Computed values

PtPdTi2Si4 (Pm) (using the Ti2PdNiSi4 cell parameters) was studied in PBEsol, where its calculated band gap equals 0.00 eV. Within HSE06@PBE, Zr3Si3N8 (R3) (under biaxial strain of +1.2% in the (0001) plane) is found to have a calculated band gap of 3.78 eV. Within HSE06, Pb2Ag2ZrCa (P-62m) (at 2 gigapascals) is found to have a calculated band gap of 0.21 eV. Sn3Ag2Au3Pd4 (P-3m1) (under biaxial strain of +2.4% in the (11-20) plane) was studied in rev-vdW-DF2, where its calculated band gap equals 0.00 eV. Within HSE06, SrK2C2O6 (R-3m) is found to have a calculated band gap of 5.71 eV. B31 NiSi was studied in PBEsol+SOC, where its calculated band gap equals 0.00 eV. Experiment gives it a band gap of 0 eV (a metal, no gap). Within MS2, Ti3PtGe4 (Pm) is found to have a calculated band gap of 0.00 eV. Within PBEsol, PbSiGe2 (Pmm2) (using the SnSiGe2 cell parameters) is found to have a calculated band gap of 0.00 eV. Within HSEsol, ScGaN2 (P3m1) (+4.5% biaxial strain in the (11-20) plane) is found to have a calculated band gap of 2.84 eV. Within SCAN, Sr2FeCuO6 (Fm-3m) is found to have a calculated band gap of 0.00 eV. Within BLYP, Bi2SrO6 (P-31m) ([0001] axis strained uniaxially by -1.5%) is found to have a calculated band gap of 0.50 eV. In experiments on unstrained Bi2SrO6 (P-31m), the optical gap is 2.0 eV (diffuse reflectance). GeSiO4 (F-43m) (at 5 GPa) was studied in B3LYP, where its calculated band gap equals 6.62 eV. Within HSE06@PBE, Ga6NP5 (C222) is found to have a calculated band gap of 1.50 eV. Within HSE06@PBE, GaInO3 II (uniaxial strain ∥ [0001]: +1.5%, transverse dimensions constant) is found to have a calculated band gap of 3.02 eV. Measurements on unstrained GaInO3 (β-Ga2O3 type, C2/m) find a band gap of 3.3 eV (approximate). PbSnCs2I6 (P4/m) was studied in PBE, where its calculated band gap equals 1.05 eV. In experiments on CsPb0.5Sn0.5I3 (alloy, Pnma), the band gap is 1.34 eV (film, optical absorption). Mo5W3N8 (P3m1) (under biaxial strain of +3% in the (0001) plane) was studied in optB88-vdW, where its calculated band gap equals 0.00 eV.